DFT results

Within HSE06, Rb2Zn10P3I13 [Cm] is found to have a computed smallest valence-to-conduction band separation at the same k-point of 3.20 eV.
LiTaMoO₆ [#14] was studied in r²SCAN, where its computed smallest valence-to-conduction band separation at the same k-point equals 2.65 eV.
Cs₂CaSnF₆ [#225] was studied in r²SCAN, where its computed smallest valence-to-conduction band separation at the same k-point equals 4.85 eV.
Within PBE, Cs₂As₂N [#69] is found to have a computed smallest valence-to-conduction band separation at the same k-point of 0.55 eV.
Measurements on BaHfN2 (P4/nmm) find a smallest direct gap of 2.18 eV (298 K, diffuse reflectance). BaHfN₂ [#129] was studied in PBE, where its computed smallest valence-to-conduction band separation at the same k-point equals 1.30 eV.
K2VOF5 [I4mm] was studied in HSE06, where its computed smallest valence-to-conduction band separation at the same k-point equals 4.92 eV.
Experiment gives BiOCl (P4/nmm) a smallest direct gap of 3.5 eV (298 K, optical absorption). tetragonal BiOCl [#129] was studied in r2SCAN+D4, where its computed smallest valence-to-conduction band separation at the same k-point equals 3.46 eV.
MgTi₂O₂(AsO₄)₂ [#14] was studied in HSE06, where its computed smallest valence-to-conduction band separation at the same k-point equals 5.19 eV.
Within HSE06, SrCaGe [Pnma] is found to have a computed smallest valence-to-conduction band separation at the same k-point of 0.87 eV, a theoretical density of 3.59 g/cc and an E_compound − E_competing phases of -31 meV per atom.
Rb₄Hg₃Sn₃F₁₈ [#147] was studied in HSE06, where its computed smallest valence-to-conduction band separation at the same k-point equals 3.23 eV.
Within HSE06, CuSiPS [Pmn21] is found to have a computed smallest valence-to-conduction band separation at the same k-point of 1.00 eV.
Within r²SCAN, Rb₂CaSnF₆ [#225] is found to have a computed smallest valence-to-conduction band separation at the same k-point of 4.42 eV.
As measured, As2Se3 (phase not stated) has a smallest direct gap of 2.0 eV (single crystal, 300 K, optical absorption). Within HSE06, As₂Se₃ [#166] is found to have a computed smallest valence-to-conduction band separation at the same k-point of 0.63 eV.
KGeCl₃ [#161] was studied in HSE06, where its computed smallest valence-to-conduction band separation at the same k-point equals 4.17 eV.
CuAuS [Cmcm] was studied in HSE06, where its computed smallest valence-to-conduction band separation at the same k-point equals 1.42 eV, its theoretical density equals 8.41 g/cc and its E_compound − E_competing phases equals 33 meV per atom.
Ge₂TeS [#8] was studied in HSE06, where its computed smallest valence-to-conduction band separation at the same k-point equals 1.01 eV.